DFT results

Compound; Symmetry; System; Theory; Remark; Result; measured
In2VF6; C2/m; magnetic moments reversed on every other (001) plane; PBEsol; -; "largest local spin magnetic moment μ_spin 1.048 μ_B; energy difference E − E_FM (reference initialized as FM) 0.37 meV per V atom"; -
NiAg2Mn2O6; R3; at 6 GPa; SCAN0; -; largest local spin magnetic moment μ_spin 2.950 μ_B; -
Ba3CaRh2O8; P-3m1; -; MS-PBEl; -; largest local spin magnetic moment μ_spin 0.559 μ_B; -
Co2PtNi; Amm2; -4.5% (100) biaxial strain, out-of-plane dimension fixed; SOGGA; -; largest local spin magnetic moment μ_spin 1.683 μ_B; -
UWB4; Cmmm; +3% biaxial strain in the (001) plane, other dimensions held; PBEsol; doubtful; largest local spin magnetic moment μ_spin 0.841 μ_B; -
Re2Pt2Se5Te3; P3m1; -; rVV10; doubtful; largest local spin magnetic moment μ_spin 1.207 μ_B; -
trirutile WV2O6; -; -; HSE06; -; largest local spin magnetic moment μ_spin 1.627 μ_B; ordered moment = 0.9 μB (for V, neutron powder diffraction)
MnSO4; Cmcm; -3.6% (001) biaxial strain, out-of-plane dimension fixed; PBEsol+U; -; largest local spin magnetic moment μ_spin 4.676 μ_B; unstrained MnSO4 (orthorhombic, Cmcm): ordered moment = 4.8 μB (for Mn, 4.2 K)
Y2GdScS6; C2/m; -; HSE06; -; largest local spin magnetic moment μ_spin 6.862 μ_B; -
CsRb2CoO4; I-4m2; -; vdW-DF2; -; largest local spin magnetic moment μ_spin 1.900 μ_B; -
AmOCl; P4/nmm; uniaxially strained by +2.25% along [110], zero transverse strain; r2SCAN; -; largest local spin magnetic moment μ_spin 6.011 μ_B; -
Rb2ReF6; P-3m1; in the K2ReF6 lattice; HSE06; -; largest local spin magnetic moment μ_spin 1.508 μ_B; -
AgMnInTe3; Cm; parallel (FM) spin order; r2SCAN; -; largest local spin magnetic moment μ_spin 4.390 μ_B; -
Rh2Pd7; Fmmm; -; LDA; doubtful: the smearing may have much effect on the result; largest local spin magnetic moment μ_spin 0.000 μ_B; -
ScMnCl5; C2/c; up-up-down-down magnetic structure; LDA+U; doubtful: it relaxed to a cell whose proportions differ from the given one's by over 8%; "largest local spin magnetic moment μ_spin 4.514 μ_B; ΔE vs. the calculation with initially parallel spins -1.053 meV per Mn atom"; -
ReTe2Cl12; P-1; -; LDA; -; largest local spin magnetic moment μ_spin 1.954 μ_B; -